Q: What does AM05 give for LiO (space group No. 131)?
A: The theoretical band gap is 0.00 eV.
In the lab, LiO (P63/mmc) shows an optical gap of 3.0 eV (powder, 295 K, UV/Vis diffuse reflectance).

Q: What does SevenNet-0 (machine-learned potential) give for Zr3N2O3 (space group No. 63)?
A: The volume is 14.8 Å³/atom.

Q: What does revPBE+D3(BJ) give for MgZnO2 (space group No. 123) (-1.5% biaxial strain in the (100) plane)?
A: The volume is 9.5 Å³/atom.

Q: What does PBEsol give for CsInMo2O8 (space group No. 164) (remark: without LO-TO splitting)?
A: The highest zone-center phonon is 964 cm-1.

Task: estimate the WC result for HfZr3CN3 (space group No. 156).
Answer: density of states within about 0.2 eV of the Fermi level 0.271 states/eV per atom

Q: What does PET-OMat-S (machine-learned potential) give for Pt3N (space group No. 182)?
A: The bulk modulus is 217 GPa.

Task: estimate the r2SCAN result for Cs4Ge3S3 (space group No. 42).
Answer: density 3.803 g/cm³, mean distance to the nearest neighbour 2.835 Å, lattice constant a 8.946 Å, lattice constant b 10.39 Å, lattice constant c 15.89 Å and mean distance from the Ge site to its first shell of neighbours 2.415 Å

Task: estimate the LDA result for tungstenite (WS2) (space group No. 194).
Answer: volume 17.1 Å³/atom
Experiment gives WS2 (P63/mmc) a volume of 17.68 Å³/atom (diffraction).

Q: What does PBEsol give for ZnCdAl (space group No. 99)?
A: The density is 6.221 g/cm³, the mean distance to the nearest neighbour is 2.681 Å, the lattice constant a is 2.919 Å and the mean distance from the Cd site to its 9 nearest neighbours is 2.871 Å.

Task: estimate the PBEsol result for Ag2NiSn (space group Pmm2).
Answer: volume 16.2 Å³/atom

Task: estimate the PW91 result for In2Al3PSb4 (space group No. 160).
Answer: formation energy -0.19 eV/atom

Task: estimate the PBEsol result for BaCuSnO4 (space group No. 107) (remark: doubtful).
Answer: density of states within about 0.2 eV of the Fermi level 0.152 states/eV per atom